Simulation summary

- RbNaAgSb in P21/m, monoclinic: r2SCAN+rVV10 volume per atom 31.0 Å3/atom
- Y6Ru5Pt in Immm, orthorhombic: r2SCAN meta-GGA volume per atom 19.7 Å3/atom
- Zr3Cu2Al7 in R-3m, rhombohedral: r2SCAN meta-GGA volume per atom 16.4 Å3/atom
- Fe(BC4N4)2·2H2O in I-42d, tetragonal: r2SCAN+rVV10 volume per atom 13.5 Å3/atom
- Ba2Rh4InSn3 in P-4m2, tetragonal: r2SCAN meta-GGA volume per atom 23.3 Å3/atom
- Rb2B4O5(OH)4·H2O in P-1, triclinic: r2SCAN meta-GGA volume per atom 10.8 Å3/atom
- Rb3TlTe2O8 in P-3m1, trigonal: r2SCAN meta-GGA volume per atom 20.9 Å3/atom
- SrYAgSn in F-43m, cubic: r2SCAN meta-GGA volume per atom 27.9 Å3/atom
- La2TiCuAs2O2 in P-4m2, tetragonal: r2SCAN meta-GGA volume per atom 18.9 Å3/atom
- PdPtSe4 in C2/m, monoclinic: r2SCAN+rVV10 volume per atom 20.3 Å3/atom
- Sc11Ru4Sn9 in Cmmm, orthorhombic: r2SCAN meta-GGA volume per atom 20.6 Å3/atom
- MgZrGe in Pnma: r2SCAN meta-GGA volume per atom 18.9 Å3/atom
- NaTl2AsCl6 in R-3, rhombohedral: r2SCAN+rVV10 volume per atom 26.5 Å3/atom
- Ba2NpRuO6 in Fm-3m: r2SCAN meta-GGA volume per atom 14.4 Å3/atom
- Ba4TeAt4 in C2/m, monoclinic: r2SCAN+rVV10 volume per atom 46.8 Å3/atom
- Ag2SnBi in P4/mmm: r2SCAN meta-GGA volume per atom 23.3 Å3/atom
- MgHf5 in P-62m, hexagonal: r2SCAN meta-GGA volume per atom 22.1 Å3/atom
- C6H4ClNO3 in P21/c: r2SCAN+rVV10 volume per atom 10.4 Å3/atom [expt.: volume 11.22 Å³/atom (293 K, diffraction)]
- SrCa7Mn8O23 in Pm, monoclinic: r2SCAN+U volume per atom 10.9 Å3/atom
- Sr2TiRuO6 in P4/mmm, tetragonal: r2SCAN meta-GGA volume per atom 12.0 Å3/atom
- Cr2AsTe6 in P-31m: r2SCAN+rVV10 volume per atom 26.4 Å3/atom
- Mg3Ga6Al in Immm, orthorhombic: r2SCAN meta-GGA volume per atom 18.5 Å3/atom
- BaCo(PO4)2 in C2/m, monoclinic: r2SCAN+U volume per atom 12.7 Å3/atom
- Ca2YScSe4 in P2/m, monoclinic: r2SCAN meta-GGA volume per atom 23.8 Å3/atom